r2SCAN meta-GGA gives Ge3MoSiTi in C2 ((010) plane strained biaxially by -0.75%) a first-shell Si bond distance (max.) of 3.338 Å and a lattice strain Δd/d_0 of the (010) planes of 0.800 %.
Experimentally, MoTe2 (P21/m) has a formation enthalpy of -84 kJ/mol (powder, 298.15 K, quoted from O'Hare and Hope). r²SCAN+rVV10 predicts that 2H-MoTe2 in P63/mmc has a formation energy of -0.31 eV/atom.
HSE06 hybrid DFT gives La2GeSi in Amm2 (remark: doubtful: it includes the strain energy of another functional's geometry) a formation energy of -0.88 eV/atom.
HSE06 hybrid DFT gives GePTe2Y4 in P2/m a DOS near E_F (about ±0.4 eV) of 0.246 states/eV per atom, a Voigt–Reuss–Hill shear modulus of 46.93 GPa, a Hill-averaged Young's modulus of 115.4 GPa, a maximum zone-centre vibrational frequency of the computational cell of 277.6 cm-1, a ν (Hill average) of 0.229 and an aggregate compressional wave velocity V_P of 4.890 km/s.